Computed values

When the lanthanum mercury lead silicide La2HgPbSi2 [Imm2] (+1.5% [100] uniaxial strain, lateral dimensions fixed) is calculated with DFT-PBEsol, the calculated VBM–CBM gap is 0.00 eV. We ran HSE06@PBE on a two-dimensional crystal of GeS (+0.5% in-plane biaxial strain) and found that its calculated VBM–CBM gap is 1.99 eV. We ran DFT-HSE06 on a two-dimensional crystal of GeSSe (+0.8% in-plane biaxial strain) and found that its calculated VBM–CBM gap is 0.84 eV. When a two-dimensional crystal of ordered Hf0.5Zr0.5Se2 is calculated with DFT-PBEsol, the formation energy from the elements is -1.32 eV per atom. When ordered Sn0.2Si0.3Ge0.5 [Cm] (biaxial ε∥ = +2.4%, (100) plane) is calculated with DFT-PBEsol, the a-axis lattice constant is 13.55 Å, the lattice constant b is 4.171 Å, the length of lattice vector c is 10.22 Å, the theoretical density is 4.577 g/cm^3, the avg. NN distance rNN is 2.478 Å and the d_min(Si–first shell) is 2.425 Å. When SrZrCo4As4 [C2/m] (spins ferromagnetic) is calculated with WC, the net magnetization is 0.27 Bohr magnetons per atom. When Mn11IrRh3 [Fm-3m] is calculated with DFT-PBE, the net magnetization is 2.60 Bohr magnetons per atom. We ran PW91 on a two-dimensional crystal of indium selenide InSe (+0.75% in-plane biaxial strain) and found that its CBM depth below vacuum is 4.40 eV. We ran HSE06@PBE on ordered Sn0.5Si0.5O2 [Cmmm] (biaxial ε∥ = -3%, (001) plane) and found that its calculated minimum vertical band gap is 4.587 eV. We ran PET-OMat-S (machine-learned potential) on ordered Al0.5Ga0.5P [P-4m2] and found that its mean atomic volume is 20.9 A^3/atom. When cubic CdCsCl3 [Pm-3m] (biaxial ε∥ = +3%, (001) plane) is calculated with DFT-PBEsol, the E(ε) − E(0) is 9.468 meV per atom and the average in-plane normal stress (+ tensile, − compressive) is 1.805 GPa. When ordered Ta0.5Nb0.5C [P-6] (4 GPa) is calculated with DFT-PBE, the near-Fermi-level density of states (DOS, window half-width ≈ 0.4 eV) is 0.571 states/eV per atom. We ran DFT-PBE on the sodium iron oxide NaFeO2 [C2/m] and found that its mean atomic volume is 10.9 A^3/atom. Experimentally, NaFeO2 (Pna21) has a volume of 13.60 Å³/atom (diffraction). We ran DFT-PBE on anatase-type ZrO2 [I4_1/amd] and found that its mean atomic volume is 14.7 A^3/atom. Experimentally, ZrO2 (P21/c) has a volume of 11.74 Å³/atom (diffraction). When the strontium titanium ruthenium oxide Sr2TiRuO6 [P4/mmm] is calculated with HSEsol, the net magnetization is 0.20 Bohr magnetons per atom. We ran DFT-r2SCAN on ordered Mg0.625Zn0.375S0.5Se0.5 [Cm] and found that its calculated minimum vertical band gap is 2.484 eV. When Ti2NbCo4Al5 [Pm] (-2.25% biaxial strain in the (100) plane) is calculated with rVV10, the calculated VBM–CBM gap is 0.00 eV. We ran SevenNet-l3i5 (machine-learned potential) on the lithium barium arsenide LiBaAs [P-6m2] (biaxial ε∥ = -2.4%, (0001) plane) and found that its E(ε) − E(0) is 8.288 meV per atom and its average in-plane normal stress (+ tensile, − compressive) is -2.085 GPa. When Ti2Si3C5 [P3m1] is calculated with PET-OMat-S (machine-learned potential), the isotropic shear modulus μ (Hill approximation) is 90.28 GPa, the VRH-averaged elastic modulus E is 232.3 GPa, the elastic stiffness constant C11 is 345.5 GPa, the elastic stiffness constant C12 is 96.62 GPa, the elastic stiffness constant C13 is 101.1 GPa and the elastic stiffness constant C33 is 341.8 GPa. When CdCs2SeSO6 [R3m] (1.5 GPa) is calculated with DFT-r2SCAN, the (V − V0)/V0 is -3.442 %. We ran DFT-PBE on the niobium oxide NbO2 [C2/m] (biaxial ε∥ = +2.25%, (001) plane) (remark: doubtful: the average over energy may be far from the value at the Fermi level itself, and can even change the other way) and found that its near-Fermi-level density of states (DOS, window half-width ≈ 0.4 eV) is 0.320 states/eV per atom. When SiGe2C [P-4m2] (under uniaxial strain of +1.5% in the [100] direction) is calculated with revPBE, the near-Fermi-level density of states (DOS, window half-width ≈ 0.2 eV) is 0.066 states/eV per atom. When litharge (PbO) is calculated with GLLB-SC (remark: doubtful), the hole eff. mass (directional harmonic avg.) is 2.953 m₀. We ran DFT-PBE on L12 Fe3Pt [Pm-3m] and found that its net magnetization is 2.13 Bohr magnetons per atom. Measurements on Fe3Pt (Pm-3m) find a saturation moment per atom of 2.2 μB (Cu3Au (L1_2) type, ordered, extrapolated to 0 K, magnetization).